[r2SCAN] LaNO2Ti (space group I212121): theoretical band gap = 1.62 eV
[PBEsol+U] chalcopyrite zinc silicon arsenide, (100) biaxial strain, ε∥ = -3%, ε⊥ = 0: mean electron mass = 0.33 electron masses
[PET-OMat-S (machine-learned potential)] HfSi6W2 (space group C2/m) (remark: without LO-TO splitting): top optical phonon = 393 cm⁻¹
[r2SCAN] GeO4W (space group Pnna): lattice constant a = 5.547 Å, lattice constant b = 11.42 Å, lattice constant c = 4.987 Å, density = 6.740 g/cm³, mean distance to the nearest neighbour = 1.866 Å, shortest distance from W to another atom = 1.808 Å
[PBE+rVV10L] CuV2O6 (space group P-1), +1.5% biaxial strain in the (010) plane: net moment = 0.11 μB per atom
[MACE-MPA-0 (machine-learned potential)] Al2Bi2Ga3P3 (space group R3m): bulk modulus = 54 GPa
[PBE] B2 ruthenium aluminide (space group Pm-3m) (remark: without LO-TO splitting): top optical phonon = 308 cm⁻¹
[PBEsol] GeS, sheet: ionization potential = 4.60 eV
[r2SCAN] As4B2Ba3 (space group P212121), (010) in-plane biaxial strain of +2%: hole mass (harmonic mean over directions) = 2.245 m_e
[PBE] bismuth scandate (BiScO3) (space group R3c), (0001) in-plane biaxial strain of -0.5%: volume = 14.0 Å³ per atom [experimental value: unstrained BiScO3 (C2): volume = 13.73 Å³/atom (diffraction)]
[vdW-DF-C09] L21 GaNi2Ti, lattice parameters set to TiNi2Al values: net moment = 0.00 μB per atom
[SevenNet-l3i5 (machine-learned potential)] B2C2MnPd3 (space group P-6m2): energy of formation = 0.33 eV per atom
[LDA (VWN)] AuCo2Mn (space group Pmm2): density of states within about 0.2 eV of the Fermi level = 0.931 states/eV per atom, mean Fermi velocity = 2.295 10⁵ m/s, spin polarisation near the Fermi level = -63.65 %, largest spin moment on one atom = 3.291 μB
[rSCAN] rocksalt rubidium iodide, at 1.5 GPa: theoretical band gap = 4.62 eV [experimental value: RbI (rocksalt, Fm-3m) at ambient pressure: band gap = 6.1 eV]
[PBE+U] CaNi4O7 (space group C2/c): lattice constant a = 13.50 Å, lattice constant b = 9.600 Å, lattice constant c = 5.235 Å, β of the conventional cell = 111.5 °
[r2SCAN] Ba2HfO6Zr (space group P4/mmm): mean electron mass = 0.53 electron masses
[PET-OMat-S (machine-learned potential)] CuI (space group Fm-3m) (remark: doubtful: it includes the strain energy of another functional's geometry): energy of formation = -0.02 eV per atom [experimental value: CuI (F-43m): formation enthalpy = -67.8 kJ/mol (298 K)]
[revTPSS] BiVN2F2 (space group Cmmm), +4.5% shear strain between [001] and [100]: density of states within about 0.2 eV of the Fermi level = 0.258 states/eV per atom, spin polarisation near the Fermi level = -5.10 %, largest spin moment on one atom = 1.175 μB
[PBE] HfTiGeSi3 (space group C2): energy of formation = -0.47 eV per atom
[r2SCAN] LiNbO3-type MgTiO3 (space group R3c): hole mass (harmonic mean over directions) = 1.903 m_e
[HSE06@PBE] BaPbSn2O6 (space group P4/mmm), -1.6% biaxial strain in the (001) plane: theoretical band gap = 2.62 eV
[MACE-MPA-0 (machine-learned potential)] NaCl-type scandium monosulfide (remark: without LO-TO splitting): top optical phonon = 283 cm⁻¹
[PBE] Hf2O6Sn (space group P-3m1), lattice parameters set to Hf2TiO6 values: hole mass (harmonic mean over directions) = 0.940 m_e
[mBJ] CdMnSe2 (space group Pm), (100) biaxial strain, ε∥ = +3%, ε⊥ = 0: net moment = 0.00 μB per atom